Al3 Cu1 Fe1 Ni3 (space group P4mm) was studied in DFT (PBE), where its average volume per atom equals 12 Å³ per atom.
SbVAs2Cl2 (space group P-6m2) (on the lattice of SbVAs2Br2) was studied in LAK, where its net spin moment equals 0.1 μ_B/atom.
Within SCAN, Ta₂O₅ (tantala) (space group I4/mmm) is found to have an average volume per atom of 19 Å³ per atom. Experimentally, Ta2O5 (Pmmm) has a volume of 12.73 Å³/atom (diffraction).
N5 Ti4 Zr1 (space group C2/m) ([010] axis strained uniaxially by -1%) was studied in DFT (LDA), where its density of states within about 0.2 eV of the Fermi energy equals 0.396 states/eV per atom.
Ge3Si3N8 (space group R-3m) was studied in DFT (PBEsol), where its low-frequency dielectric constant equals 13.
Al1 As1 Ga1 Sb1 (space group R3m) was studied in PET-OMat-S (machine-learned potential), where its lowest ω_opt(Γ) (< 0 if imaginary) equals 55.50 cm^-1.
IrCoGeSi (space group P21) (-1% uniaxial strain along [001]) was studied in DFT (r2SCAN), where its E_strained − E_unstrained equals 0.296 meV atom⁻¹ and its uniaxial stress (tension positive) equals -0.744 GPa.
Li2 Mn1 Na2 O4 (space group Cmcm) was studied in PBE+U, where its average volume per atom equals 13 Å³ per atom.
MgCrPBr (space group Pmm2) (+3% shear strain between [010] and [001]) was studied in DFT (LDA), where its calculated band gap equals 0.0 eV.
Within SevenNet-l3i5 (machine-learned potential), B2 Ir3 Zr1 (space group P6/mmm) is found to have an elastic tensor component C44 of 108.4 GPa, a VRH Poisson's ratio of 0.372, a polycrystalline longitudinal elastic wave velocity vl of 5.116 km/s, a vt (polycrystal) of 2.307 km/s and a Debye temperature from elastic wave velocities of 327.7 K.
Within DFT (PBE), Cd1 In1 O4 Sc1 (space group Imma) ([100] axis strained uniaxially by +1.5%) is found to have an average volume per atom of 14 Å³ per atom.
chalcopyrite magnesium germanium arsenide was studied in PET-OMAD-S (machine-learned potential), where its bulk modulus equals 55 GPa.